When CsRbAuBr4 in Pmmm, No. 47 is calculated with MACE-MPA-0 (machine-learned potential), the average volume per atom is 43.4 Å^3/atom.
When CClSb in I4mm, No. 107 is calculated with MACE-MPA-0+D3(BJ) (machine-learned potential), the average volume per atom is 38.3 Å^3/atom.
We ran PBEsol on RuTi2O6 in P312 and found that its average volume per atom is 10.2 Å^3/atom.
We ran r2SCAN on Y2TaN3O in Immm (at 5 GPa) and found that its average volume per atom is 13.2 Å^3/atom.
We ran HSE06 on InAl3N3As in Cm, No. 8 and found that its average volume per atom is 16.1 Å^3/atom.
We ran PBEsol on GaBN2 in R3m and found that its average volume per atom is 8.6 Å^3/atom.
We ran GAM on Ta5WV4 in P4/mmm and found that its average volume per atom is 16.2 Å^3/atom.
When SrTaB4 in P6/mmm is calculated with r2SCAN, the average volume per atom is 11.1 Å^3/atom.
We ran rVV10 on SiCl2F3I in Cmce, No. 64 (external pressure of 0.5 GPa) and found that its average volume per atom is 21.6 Å^3/atom.
When Pd3S in Cmcm (-1% biaxial strain in the (010) plane) is calculated with PBEsol, the average volume per atom is 15.0 Å^3/atom.
Experiment gives Li3TaO4 (C2/c) at ambient pressure a volume of 9.43 Å³/atom (293 K, diffraction). We ran PBEsol on β-Li3TaO4 in C2/c (at 2.5 GPa) and found that its average volume per atom is 9.1 Å^3/atom.
We ran SevenNet-0 (machine-learned potential) on YPd5Al2 in I4/mmm, No. 139 and found that its average volume per atom is 16.2 Å^3/atom.